GAM predicts that CuScS<sub>2</sub> [P-42<sub>1</sub>m, #113] (remark: doubtful) has a static dielectric constant ε<sub>0</sub> of 34.4.
DFT (r2SCAN) predicts that Al<sub>2</sub>GaCo [Cmcm, #63] has a density of states within about 0.2 eV of the Fermi energy of 0.364 states/eV per atom.
PET-OMat-S (machine-learned potential) predicts that Ga<sub>3</sub>InP<sub>3</sub>Sb [P3m1, #156] (pressure: 3 GPa) has a frequency of the lowest Γ-point optical mode (negative values denote imaginary frequencies) of 27.28 cm^-1.
r2SCAN+rVV10 predicts that Ti<sub>2</sub>S<sub>2</sub>SeTe [P3m1, #156] (remark: without LO-TO splitting) has a highest Γ-point phonon frequency of 370 cm^-1.
DFT (r2SCAN) predicts that AlGa<sub>2</sub>N<sub>3</sub> [I-4m2, #119] ([110] axis strained uniaxially by -0.8%) has a frequency of the lowest Γ-point optical mode (negative values denote imaginary frequencies) of 178.7 cm^-1, a lattice thermal conductivity at room temperature, averaged over x, y and z of 125.6 W/m·K, a κ<sub>L</sub> (⊥ c, 300 K) of 144.6 W/m·K and a lattice thermal conductivity (κ<sub>xx</sub> + κ<sub>yy</sub> + κ<sub>zz</sub>)/3 at room temperature with one isotope per element of 138.2 W/m·K.
optPBE-vdW gives Al<sub>2</sub>CuAgS<sub>2</sub>Te<sub>2</sub> [C2, #5] a volume per atom of 25.0 Å3/atom.
DFT (r2SCAN) gives MgCu2GeSe4 [I-42m] (+3% uniaxial strain along [001]) (remark: without LO-TO splitting) a highest Γ-point phonon frequency of 296 cm^-1.
HSE06+D3(BJ) predicts that CaZnAsCl [R-3m] has an E<sub>f</sub> of -1.49 eV per atom.
DFT (PBEsol) predicts that Li<sub>3</sub>RbCsI<sub>5</sub> [Cm, #8] (remark: without LO-TO splitting) has a highest Γ-point phonon frequency of 312 cm^-1.
DFT (r2SCAN) gives Cu3C [P6322] a density of states within about 0.2 eV of the Fermi energy of 0.643 states/eV per atom.
MACE-MPA-0 (machine-learned potential) predicts that PdFeOTe [P4/nmm] (-0.5% uniaxial strain along [110]) (remark: doubtful: this method may have relaxed the cell to another structure than the given one; without LO-TO splitting) has a highest Γ-point phonon frequency of 482 cm^-1.
mBJ predicts that ZnTlF<sub>3</sub> [Pm-3m, #221] has an electron effective mass of 0.54 mₑ.
TM gives Ca2SrBaP2O [I4mm] (ε_[001] = -1%, uniaxial) a calculated E<sub>g</sub> of 0.78 eV.
DFT (PBEsol) gives LaSbAs<sub>2</sub>O<sub>8</sub> [I-4, #82] a mean high-frequency relative permittivity of 5.148, a long-wavelength index of refraction (isotropic average) of 2.269 and a birefringence (n<sub>e</sub> − n<sub>o</sub>) of -0.025.
BEEF-vdW predicts that Al5N2As3 [R3m] has a volume per atom of 18.0 Å3/atom.
MACE-MPA-0 (machine-learned potential) gives ZnCd<sub>3</sub>Se<sub>3</sub>Te [Cm, #8] ([100] axis strained uniaxially by -0.75%) a frequency of the lowest Γ-point optical mode (negative values denote imaginary frequencies) of 32.66 cm^-1.
Experiment gives unstrained Pt3Mn (Pm-3m) an ordered moment of 3.6 μB (for Mn). SCAN gives Cu3Au-type Pt<sub>3</sub>Mn (under biaxial strain of +1% in the (111) plane) a density of states within about 0.2 eV of the Fermi energy of 0.643 states/eV per atom, an average band velocity magnitude at E<sub>F</sub> of 4.988 10⁵ m/s, an electron spin polarization in an energy window around E<sub>F</sub> of 30.17 %, a highest spin magnetic moment among all atomic sites of 4.027 Bohr magnetons, a strain energy of 3.867 meV atom⁻¹ and a mean in-plane stress σ<sub>∥</sub> (positive = tensile) of 4.342 GPa.
DFT (r2SCAN) predicts that ordered Mg<sub>0.25</sub>Cd<sub>0.75</sub>S [P-43m, #215] has an E<sub>f</sub> of -1.01 eV per atom.
DFT (r2SCAN) gives GaAl<sub>3</sub>Mn<sub>2</sub>Ti<sub>2</sub> [I4mm, #107] a density of states within about 0.4 eV of the Fermi energy of 0.657 states/eV per atom, an electron spin polarization in an energy window around E<sub>F</sub> of -21.49 % and a highest spin magnetic moment among all atomic sites of 3.322 Bohr magnetons.
hybrid DFT (HSE06) gives PdZrGe<sub>2</sub> [P4/nmm, #129] a volume per atom of 17.2 Å3/atom.
DFT (PBEsol) predicts that NiRuMoNb [P-1, #2] has a volume per atom of 14.0 Å3/atom.
PET-OMat-S (machine-learned potential) gives Mn2AlGe [I4mm] a volume per atom of 13.7 Å3/atom.
MACE-MPA-0 (machine-learned potential) predicts that AlSc<sub>3</sub>O [P6<sub>3</sub>/mmc, #194] (remark: without LO-TO splitting) has a highest Γ-point phonon frequency of 607 cm^-1.
B3PW91 predicts that Ca<sub>2</sub>GeSiN<sub>4</sub> [I-4, #82] has a calculated E<sub>g</sub> of 5.39 eV.
hybrid DFT (HSE06) gives SnZn<sub>2</sub>SiAs<sub>4</sub> [I-42m, #121] (under biaxial strain of -1.6% in the (001) plane) a frequency of the lowest Γ-point optical mode (negative values denote imaginary frequencies) of 70.19 cm^-1.
DFT (r2SCAN) gives CaOBr [C2/m, #12] (remark: doubtful: two programs disagree under PBEsol) a volume per atom of 22.4 Å3/atom.
PET-OMAD-S (machine-learned potential) predicts that yttrium oxyselenide (Y<sub>2</sub>O<sub>2</sub>Se) [P-3m1, #164] ([11-20] axis strained uniaxially by -1%) has a lattice thermal conductivity at room temperature, averaged over x, y and z of 14.71 W/m·K, a κ<sub>L</sub> (⊥ c, 300 K) of 15.55 W/m·K, a phonon thermal conductivity along the c-axis at room temperature of 13.01 W/m·K and a lattice thermal conductivity (κ<sub>xx</sub> + κ<sub>yy</sub> + κ<sub>zz</sub>)/3 at room temperature with one isotope per element of 15.25 W/m·K.
PBEsol+DMFT gives VHfWO<sub>6</sub> [P312, #149] (remark: not the ground state) a highest long-lived on-site d-electron moment in the paramagnetic (PM) phase of 2.772 Bohr magnetons and a maximum instantaneous local moment of a d shell of 2.920 Bohr magnetons.
r2SCAN+D3(BJ) predicts that Zn6Te5S [Cm] (+2% biaxial strain in the (001) plane) has a calculated lowest direct bandgap of 0.902 eV.
DFT (PBEsol) predicts that RbSe [Immm, #71] has an E<sub>f</sub> of -0.89 eV per atom.
HSE12s predicts that ZnIr<sub>2</sub>Zr [P4/mmm, #123] (under biaxial strain of +0.75% in the (110) plane) has a calculated E<sub>g</sub> of 0.00 eV.
MVS predicts that Ba3Hg2Cd2As4 [P-3m1] has a density of states within about 0.4 eV of the Fermi energy of 0.370 states/eV per atom.